First-principles data

AgCuHgSnTe₄ (I-4, tetragonal) was studied in HSE06 hybrid DFT, where its computed least direct gap equals 0.32 eV, its density equals 6.47 g/cm³ and its energy above competing phases equals 0 meV/atom.
Cu₃AsTe₄ (I-42m, tetragonal) was studied in r²SCAN+rVV10, where its formation energy equals -0.04 eV per atom.
Within the study of a defect (r²SCAN, against HSE06's band edges), Ni on Bi's site in Bi12SnO20 (I23) is found to have a defect's formation energy in mid-gap, under the growth that favours it of 1.53 eV.
Within a hybrid's calculation of manganese's light (HSE06 ΔSCF on r²SCAN+U's structure, scaled to measurement), tetragonal Ba₂MgSi₂O₇ is found to have an energy of Mn²⁺'s emission of 2.263 eV.
Within GGA-PBEsol, the (101) surface of Cu2MgSiTe4 (I-42m) is found to have a surface energy of 0.41 J/m².
Sc₃ZrO (P6₃/mmc, hexagonal) was studied in r2SCAN meta-GGA, where its magnetic moment equals 0.00 μB per atom.
CuHg₂InS₄ (Pmn2₁, orthorhombic) was studied in HSE06 hybrid DFT, where its computed least direct gap equals 0.73 eV and its computed band gap with spin-orbit coupling equals 0.72 eV.
Within r2SCAN meta-GGA, half-Heusler MnPtSn (F-43m, cubic) is found to have a size of the spin polarisation at Fermi level of 26 %.
ZnRu15C64O64 (C2/m) was studied in HSE06 hybrid DFT, where its computed band gap with spin-orbit coupling equals 2.80 eV.
Within HSEsol, Rb₃Nb(O₂)₄ (I-42m, tetragonal) is found to have a magnetic moment of 0.00 μB per atom.
Within the study of adsorption in HSE06 (starting from r²SCAN's structures), the (1 1 0) surface plane of MgNiGe₂O₆ (C2/c, monoclinic) is found to have an adsorption energy of H by HSE06 of 0.69 eV.
The (01-12) surface plane of MnReF₆ (R-3, rhombohedral) was studied in HSE06, as a correction to r²SCAN+rVV10, where its ionisation energy by HSE06 equals 8.19 eV and its electron affinity by HSE06 at the most stable face equals 4.13 eV.
Within HSE06 hybrid DFT, Lu₄MnS₇ (C2/m, monoclinic) is found to have a computed band gap of 1.63 eV.
MnP-type NiSi was studied in DFT-LDA, where its magnetic moment equals 0.00 μB per atom.
Within r2SCAN meta-GGA, MnGe₂Se₄ (Cc, monoclinic) is found to have a shear modulus of 14 GPa and a Young's modulus of 35 GPa.
Y₃Ni₆Sn₅ (Immm, orthorhombic) was studied in r2SCAN meta-GGA, where its magnetic moment equals 0.00 μB per atom.
Within r²SCAN+U, the (1 1 2) surface plane of orthorhombic VPO₄ (Cmcm, orthorhombic) is found to have a surface energy of 0.84 J/m².
Within r²SCAN+rVV10, Sc₂RuRh (Fm-3m, cubic) is found to have a shear modulus of 70 GPa and a Young's modulus of 183 GPa.
The (0 1 2) surface plane of Pd₇Se₂ (P2₁/c, monoclinic) was studied in the study of adsorption in HSE06 (starting from r²SCAN's structures), where its adsorption energy of O by HSE06 equals 2.45 eV.
Within r²SCAN+rVV10, the (0 3 2) surface plane of Li₂HgSnSe₄ (Pc, monoclinic) is found to have a surface energy of 0.39 J/m².
Mg₂ZnS₃ (Cmc2₁, orthorhombic) was studied in r²SCAN+rVV10, without spin-orbit coupling, over all directions, where its electron effective mass equals 0.26 electron masses.
The (11-20) surface of sudburyite (PdSb) (P63/mmc) was studied in r²SCAN+rVV10, where its surface energy equals 1.02 J/m².
Within a fit to the RPA's screening (on r²SCAN's bands), MgBeTe₂ (I-42d, tetragonal) is found to have an inverse range of the screening of 1.15 Å⁻¹.
Within r²SCANh, Na₃₂Mn₇HfO₃₂ (P1, triclinic) is found to have a magnetic moment of 0.29 μB per atom.